MgBePb2P4 (I-4) by r2SCAN -> enthalpy of formation -0.1 eV per atom
CrTiCl5 (No. 71) by HSE06 (remark: doubtful: it includes the strain energy of another functional's geometry) -> enthalpy of formation -1.5 eV per atom
InB5P3As3 (Cm) by GFN1-xTB (tight binding) (remark: doubtful: it relaxed to a cell whose proportions differ from the given one's by over 8%) -> DOS within ~0.4 eV of E_F 0.219 states/eV per atom
Ca5MnSe6 (No. 12) by HSE06 -> net spin moment 0.4 μB/atom
SnSe2 (R-3m) by HSE06+D3 -> V/N 27 Å³/atom; vs expt.: SnSe2 (P-3m1): volume = 25.73 Å³/atom (diffraction)
GeIBr2 (C2/m), at 2 GPa by r2SCAN+D3(BJ) -> V/N 33 Å³/atom
Ni5Al7 (No. 38) by r2SCAN -> DOS within ~0.4 eV of E_F 0.419 states/eV per atom
MgBi2O6 (No. 12) by SCAN -> V/N 14 Å³/atom
CoPdNi (Imm2) by PBEsol -> V/N 12 Å³/atom
NiRh7Pd2 (No. 5), under biaxial strain of +1.6% in the (001) plane by HISS -> DOS within ~0.2 eV of E_F 0.391 states/eV per atom, spin polarisation near the Fermi level -64.03 %, largest local magnetic moment (spin contribution) 1.603 μ_B
NbSn2S3Se3 (R3), at 6 GPa by HSE06 (remark: doubtful: the average over energy may be far from the value at the Fermi level itself, and can even change the other way) -> DOS within ~0.2 eV of E_F 0.176 states/eV per atom
Mg2Sc3AlO8 (No. 166) by r2SCAN -> V/N 11 Å³/atom
gamma-Ni2SiO4 by HLE17 -> largest local magnetic moment (spin contribution) 1.596 μ_B; vs expt.: Ni2SiO4 (Pnma): ordered moment = 2.08 μB (for Ni, 2 K, neutron powder diffraction)
Na2Fe2OSe2 (No. 139), ↑↑↓↓ spin order by r2SCAN -> net spin moment 0.0 μB/atom
SrCaS4 (C2/m) by GW (G0W0 from r2SCAN) -> calculated bandgap 2.4 eV
CoIrCuZn (No. 216) by LDA -> DOS within ~0.2 eV of E_F 0.708 states/eV per atom, Fermi-surface average of v_F 3.156 10⁵ m/s, spin polarisation near the Fermi level -54.67 %, largest local magnetic moment (spin contribution) 1.589 μ_B
tetragonal tungsten bronze K2LaNb5O15 (No. 127) by AM05 -> m_h* (harmonic average over directions) 2.282 m_e
CO2 phase III, under an applied pressure of 2 GPa by TASK -> electron effective mass m* 1.60 m_e
CsVAs2O7 (No. 5), under biaxial strain of +3% in the (010) plane by r2SCAN -> V/N 19 Å³/atom
CsRb3P2I10 (No. 25) by PET-MAD-S 1.6 (machine-learned potential) -> enthalpy of formation -1.1 eV per atom
Na2TiN2 (No. 164) by HISS -> DOS within ~0.2 eV of E_F 0.166 states/eV per atom, Voigt–Reuss–Hill shear modulus 20.98 GPa, Hill-averaged Young's modulus 53.73 GPa, elastic stiffness constant C11 199.1 GPa, elastic stiffness constant C12 52.31 GPa, elastic stiffness constant C13 5.34 GPa
ZnMgSe2 (Pmc21) by HSE06 -> enthalpy of formation -1.1 eV per atom
Pd2AuAl (No. 123) by PET-OMAD-S (machine-learned potential) (remark: without LO-TO splitting) -> highest phonon wavenumber at q = 0 (without LO–TO splitting) 318 cm-1
GeI2 (No. 186) by PBEsol -> m_h* (harmonic average over directions) 1.357 m_e
BaRh2Sn (No. 59) by HSE06 -> calculated bandgap 0.0 eV
ordered ZrS1.25Te0.75 (No. 6) by HSE06+D3(BJ) (remark: doubtful: it includes the strain energy of another functional's geometry) -> enthalpy of formation -1.5 eV per atom
Ti5CrMn6 (No. 71), under uniaxial strain of -1.5% in the [010] direction by BEEF-vdW -> DOS within ~0.4 eV of E_F 0.977 states/eV per atom
Ti2VIr2CoAl2 (No. 82) by r2SCAN -> enthalpy of formation -0.8 eV per atom
CaLaPt2Ni6B2 (P6/mmm) by PET-OMat-S (machine-learned potential) -> K_0 149 GPa
C4H7N3S2 (P21/c) by r2SCAN+rVV10 -> enthalpy of formation 0.0 eV per atom
EuMg5 (C2/m) by MACE-MPA-0 (machine-learned potential) (remark: doubtful: it relaxed to a cell whose proportions differ from the given one's by over 8%) -> Debye temperature from elastic wave velocities 216.2 K
La2Ni2In (No. 127), under biaxial strain of +3.6% in the (100) plane by LDA -> DOS within ~0.2 eV of E_F 0.722 states/eV per atom, total energy per atom referenced to zero strain 14.67 meV/atom, average in-plane stress (tensile positive) 3.048 GPa